Computed values

## tetragonal LaAgTa2O7 (I-4m2)
DFT (r2SCAN) results
remark: without LO-TO splitting
highest-frequency Γ mode without LO–TO splitting: 906 cm-1

## monoclinic potassium orthomolybdate (K2MoO4) (C2/m)
DFT (r2SCAN) results
remark: without LO-TO splitting
highest-frequency Γ mode without LO–TO splitting: 910 cm-1

## rhombohedral CsLu(CO3)2 (R-3m)
hybrid DFT (HSE06) results
remark: without LO-TO splitting
highest-frequency Γ mode without LO–TO splitting: 1475 cm-1

## cubic RbCaIrH6 (F-43m)
DFT (r2SCAN) results
remark: without LO-TO splitting
highest-frequency Γ mode without LO–TO splitting: 2035 cm-1

## AgPbOBr (P4/nmm)
r2SCAN+rVV10 results
remark: without LO-TO splitting
highest-frequency Γ mode without LO–TO splitting: 445 cm-1

## tetragonal KNa2PO4 (I-42m)
DFT (r2SCAN) results
remark: without LO-TO splitting
highest-frequency Γ mode without LO–TO splitting: 1003 cm-1

## SbAsO4 (Pnma)
hybrid DFT (HSE06) results
remark: without LO-TO splitting
highest-frequency Γ mode without LO–TO splitting: 913 cm-1

## magnesium metagermanate ilmenite
DFT (r2SCAN) results
remark: without LO-TO splitting
highest-frequency Γ mode without LO–TO splitting: 714 cm-1
measured: highest zone-centre phonon = 719 cm⁻¹ (powder, 293 K, Raman spectroscopy)

## orthorhombic CsTaMoO6 (Ima2)
DFT (r2SCAN) results
remark: without LO-TO splitting
highest-frequency Γ mode without LO–TO splitting: 954 cm-1

## orthorhombic bismuth selenide chloride (BiSeCl) (Pnma)
r2SCAN+rVV10 results
remark: without LO-TO splitting
highest-frequency Γ mode without LO–TO splitting: 216 cm-1

## hexagonal LiBa2SbTe (P-6m2)
r2SCAN+rVV10 results
remark: without LO-TO splitting
highest-frequency Γ mode without LO–TO splitting: 335 cm-1

## cubic Ba2ScVO6 (Fm-3m)
DFT (r2SCAN) results
remark: without LO-TO splitting
highest-frequency Γ mode without LO–TO splitting: 755 cm-1